Calculated properties

crystal & space group & system & method & remark & result & expt. \\
\hline
BaCu2Sb2 & No. 129 & - & r2SCAN+rVV10 & - & volume 23.2 Å³/atom & - \\
InAlN2 & Pmc21 & interstitial Cu & a hydrogen-like model (on r2SCAN's band mass) & a hydrogen-like estimate & defect's donor level, below the conduction-band bottom 0.03 eV & - \\
Zn35VO36 & No. 156 & - & HSE06 & - & theoretical band gap 0.00 eV & - \\
Ca2MoO4 & No. 61 & - & r2SCAN & - & density 4.35 g/cm³; energy above competing phases 65 meV/atom; cohesive energy 5.76 eV/atom & - \\
Mg4NiRh3 & No. 166 & (0001) slab, no spin & r2SCAN & - & work function 3.93 eV & - \\
TiW7 & No. 123 & (112) slab & r2SCAN & - & surface energy 3.40 J/m2 & - \\
BiNiSe & No. 198 & (100) slab & the study of adsorption in HSE06+D4 (starting from r2SCAN's structures) & - & adsorption energy of H by HSE06+D4 0.06 eV; adsorption energy of S by HSE06+D4 -0.12 eV; adsorption energy of H less that of S by HSE06+D4 0.18 eV & - \\
α-silicon nitride & No. 159 & - & SCAN & - & volume 10.4 Å³/atom & volume 10.49 Å³/atom (diffraction) \\
La4SeBr5 & No. 12 & - & r2SCAN & - & volume 33.5 Å³/atom & - \\
perovskite SrBiO3 & - & (100) slab & r2SCAN+rVV10 & - & surface energy 0.87 J/m2 & - \\
Cs2PdAs2 & No. 63 & - & r2SCAN & - & formation energy -0.65 eV/atom & - \\
PbMo2O5(SeO3)2 & No. 2 & (100) slab & r2SCAN & - & surface energy 0.07 J/m2 & - \\